When MgAl2SiN4 (I-42m) is calculated with HSE06, the volume is 10.5 Å³/atom.
We ran r2SCAN on SrFe2O4 (P21) and found that its volume is 14.7 Å³/atom. In experiments on SrFe2O4 (P21/c), the volume is 14.32 Å³/atom (diffraction).
We ran r2SCAN on Sr6YAl(BO3)6 (R-3) and found that its volume is 12.1 Å³/atom.
When Li4Ag2Te3 (P-3m1) is calculated with r²SCAN+D4, the volume is 23.3 Å³/atom.
When ClO3F (R3m) is calculated with r²SCAN+rVV10, the volume is 15.7 Å³/atom.
We ran r2SCAN on Mn3Fe4Co8Ga (Pm-3m) and found that its volume is 11.5 Å³/atom.
When SnP2S6 (R3) is calculated with r²SCAN+rVV10, the volume is 22.6 Å³/atom.
We ran r2SCAN on Bi2Si2O7 (P21/c) and found that its volume is 14.2 Å³/atom.
We ran r²SCAN+U on NaV2O5 (Pmmn) and found that its volume is 12.2 Å³/atom. Experimentally, it has a volume of 12.25 Å³/atom (295 K, diffraction).
We ran r2SCAN on Cs5Co9CuAs10 (P4/n) and found that its volume is 22.1 Å³/atom.
When Y2BiO2 (I4/mmm) is calculated with r2SCAN, the volume is 20.2 Å³/atom.
When LiAs2O6 (C2/m) is calculated with r²SCAN+rVV10, the volume is 9.7 Å³/atom.